Simulation summary

According to PET-OMAD-S (machine-learned potential), Pd2Pt2SiGe3 (I4mm) has a volume of 15 Å³ per atom. According to DFT-PBE, AlRu2Nb (P4/mmm, #123) has a volume of 15 Å³ per atom. Measurements on AlRu2Nb (Fm-3m) find a volume of 14.43 Å³/atom (diffraction). At the DFT-PBEsol level, fcc elemental ruthenium shows a volume of 13 Å³ per atom. Measurements on Ru (P63/mmc) find a volume of 13.55 Å³/atom (diffraction). At the PBE+D3(BJ) level, Sn2ZrS3Se3 (P3m1, #156) shows a volume of 23 Å³ per atom. According to MACE-MPA-0 (machine-learned potential), Na2K2HCl3 (I4/mmm) has a volume of 26 Å³ per atom. According to PET-OMat-S (machine-learned potential), hcp gold (P6_3/mmc, #194) has a volume of 18 Å³ per atom. As measured, Au (P63/mmc) has a volume of 17.77 Å³/atom (diffraction). According to r2SCAN+D3(BJ), In2SbI (P6_3mc, #186) has a volume of 40 Å³ per atom. According to MS2, K2NiF6 (dipotassium hexafluoronickelate) (Fm-3m, #225) has a volume of 15 Å³ per atom.